Computed values

At the DFT (PBE) level, yttrium indium nitride (Y<sub>3</sub>In<sub>2</sub>N<sub>5</sub>) (No. 166) shows a compression modulus of 157 GPa.

At the PET-OMat-S (machine-learned potential) level, ScPd<sub>5</sub> intermetallic (No. 216) shows a formation energy of -0.42 eV/atom.

According to DFT-LDA, 3C-SiC (F-43m) has a formation energy of -0.28 eV/atom. Experiment gives SiC (F-43m) a formation enthalpy of -65.3 kJ/mol (cubic, beta, 298.15 K).

At the SCAN level, wolframite-type O<sub>4</sub>ScTa (remark: doubtful: it includes the strain energy of another functional's geometry) shows a total energy with respect to the P-4m2 structure of -152.0 meV/atom.

According to DFT (PBEsol), MnTiO3 (R3c) (at 4 GPa) has a calculated smallest direct gap of 0.790 eV.

At the DFT (PBEsol) level, barium cobalt nickel arsenide (BaCoNiAs<sub>2</sub>) (No. 119) shows a formation energy of -0.64 eV/atom.

At the DFT (r2SCAN) level, YScGa4N6 (Cm) shows a cell volume per atom of 12.8 Å^3/atom.

According to DFT (PBEsol), ordered Ge<sub>0.25</sub>Si<sub>0.75</sub>O<sub>2</sub> (No. 12) has a cell volume per atom of 8.2 Å^3/atom.

According to DFT-LDA, HgO (P3221) (remark: without LO-TO splitting) has a highest optical phonon frequency at Γ of 562 1/cm.

According to DFT (PBEsol), Ca<sub>2</sub>H<sub>4</sub>MgO<sub>10</sub>P<sub>2</sub> (No. 2) (-2% biaxial strain in the (001) plane) has an electron effective mass of 0.48 m0.

According to DFT-LDA, wurtzite CdSe (P63mc) (remark: without LO-TO splitting) has a highest optical phonon frequency at Γ of 193 1/cm.

According to MS2, CN<sub>2</sub>NbTa<sub>2</sub> (No. 6) (remark: doubtful: it includes the strain energy of another functional's geometry) has a formation energy of -0.88 eV/atom.

At the DFT (PBE) level, BaSrHf2O6 (P4/mmm) (at 7.5 GPa) shows a cell volume per atom of 14.0 Å^3/atom.

According to hybrid DFT (HSE06), ordered Zr<sub>0.5</sub>Ti<sub>0.5</sub>O<sub>2</sub> (No. 119) has a calculated smallest direct gap of 4.158 eV. In the lab, Zr0.5Ti0.5O2 (alloy, Pbcn) shows a band gap of 3.65 eV (diffuse reflectance at room temperature).

At the DFT-LDA level, ordered Hf<sub>0.5</sub>Zr<sub>0.5</sub>O<sub>2</sub> (No. 115) (+0.75% biaxial strain in the (001) plane) shows a cell volume per atom of 10.8 Å^3/atom.

According to DFT (PBE), Al3O4 (Imma) (remark: without LO-TO splitting) has a highest optical phonon frequency at Γ of 651 1/cm.

According to HSE06@PBE, wurtzite GaAs (P63mc) has a calculated smallest direct gap of 1.263 eV. When GaAs (F-43m) is measured, the band gap is 1.4 eV (300 K).

According to SevenNet-l3i5 (machine-learned potential), Fe<sub>3</sub>Co<sub>10</sub>Pt intermetallic (No. 156) has a cell volume per atom of 11.1 Å^3/atom.

According to DFT (PBEsol), lithium bismuth oxide (LiBiO<sub>3</sub>) (No. 167) has a ρ<sub>calc</sub> of 7.290 g cm⁻³, an average distance from each atom to its closest neighbor of 1.947 Å, an a-axis lattice constant of 5.407 Å, a lattice parameter c of 14.25 Å and a mean Bi-site bond distance (CN = 6) of 2.118 Å.

According to DFT (PBE), Sc3Fe4Ge4 (Immm) has a formation energy of -0.51 eV/atom.

According to DFT-LDA, SnSi3 (P3m1) (remark: without LO-TO splitting) has a highest optical phonon frequency at Γ of 464 1/cm.

At the DFT (PBEsol) level, cadmium vanadium oxide (CdVO<sub>3</sub>) (No. 99) shows a net spin moment of 0.11 μ_B/atom. Experimentally, CdVO3 (Pnma) has a net moment of 0.2 μB/atom (roughly, at 2 K, by SQUID magnetometry, on a polycrystal).

According to DFT (r2SCAN), CaZn<sub>2</sub> intermetallic (No. 191) (+1% biaxial strain in the (0001) plane) has a density of states within about 0.2 eV of the Fermi energy of 0.608 states/eV per atom, a Fermi-surface average of v<sub>F</sub> of 6.145 10⁵ m/s and a mean in-plane normal stress in the tension-positive convention of 0.377 GPa.

At the PET-OMAD-S (machine-learned potential) level, tungsten molybdenum silicide (WMo<sub>2</sub>Si<sub>6</sub>) (No. 21) (-1.5% uniaxial strain along [010]) shows a total energy per atom referenced to zero strain of 3.185 meV/atom and a uniaxial stress σ (positive in tension) of -5.357 GPa.

According to r2SCAN+D4, potassium bismuth oxide (KBiO<sub>2</sub>) (No. 99) (remark: without LO-TO splitting) has a highest optical phonon frequency at Γ of 340 1/cm.

At the DFT (PBEsol) level, polydymite (Ni<sub>3</sub>S<sub>4</sub>) shows a cell volume per atom of 14.4 Å^3/atom. As measured, Ni3S4 (Fd-3m) has a volume of 15.10 Å³/atom (diffraction).

According to DFT (PBEsol), SrPb<sub>3</sub> intermetallic (No. 221) (remark: without LO-TO splitting) has a highest optical phonon frequency at Γ of 125 1/cm.

At the DFT (PBE) level, MnFePt3Ni3 (P-4m2) (+3% biaxial strain in the (001) plane, other dimensions held) shows a density of states within about 0.2 eV of the Fermi energy of 0.658 states/eV per atom, an electron spin polarization in an energy window around E<sub>F</sub> of -33.99 %, a max. atomic spin moment m<sub>s</sub> of 3.773 Bohr magnetons, a total energy per atom referenced to zero strain of 29.01 meV/atom and a mean in-plane normal stress in the tension-positive convention of 10.98 GPa.

At the PET-OMat-S (machine-learned potential) level, C<sub>2</sub>MoSi (No. 115) shows a C<sub>44</sub> of 55.26 GPa.

At the RPBE level, LiPd7 (Fm-3m) shows a density of states within about 0.2 eV of the Fermi energy of 1.569 states/eV per atom.

According to RPBE, RhCoAl<sub>2</sub> intermetallic (No. 123) (+1.5% uniaxial strain along [100], other dimensions held) has a calculated energy gap of 0.00 eV.

At the SevenNet-0 (machine-learned potential) level, ordered Rb<sub>0.5</sub>K<sub>0.5</sub>AlH<sub>4</sub> (No. 65) (remark: doubtful) shows an isotropic shear modulus μ (Hill approximation) of 15.46 GPa, an aggregate Young's modulus Y (VRH) of 39.40 GPa, a Voigt-Reuss-Hill Poisson ratio ν<sub>VRH</sub> of 0.274, a polycrystalline P-wave velocity of 4.957 km s⁻¹, a shear sound speed (polycrystalline) of 2.765 km s⁻¹ and a Debye temperature from elastic constants of 392.2 K.